{"formula": "tungsten nitride (W2N)", "sg": "R-3m", "experimental value": "W2N (Fm-3m): formation enthalpy -17.2 kcal/mol (298 K)", "xc": "RPBE//rev-vdW-DF2", "remark": "not checked against measurements", "E_form [eV per atom]": -0.03}
{"formula": "anti-CdI2-type Ta2C", "experimental value": "formation enthalpy -200.4 kJ/mol (powder, 298 K, torsion-effusion CO equilibrium pressures at 1740-1900 K)", "xc": "RPBE//rev-vdW-DF2", "remark": "not checked against measurements", "E_form [eV per atom]": -0.61}
{"formula": "Zr5Al3", "sg": "I4/mcm", "experimental value": "formation enthalpy -384 kJ/mol (Knudsen effusion)", "xc": "RPBE//rev-vdW-DF2", "E_form [eV per atom]": -0.38}
{"formula": "Hf4Al3 intermetallic", "sg": "P6/mmm", "xc": "RPBE//rev-vdW-DF2", "E_form [eV per atom]": -0.39}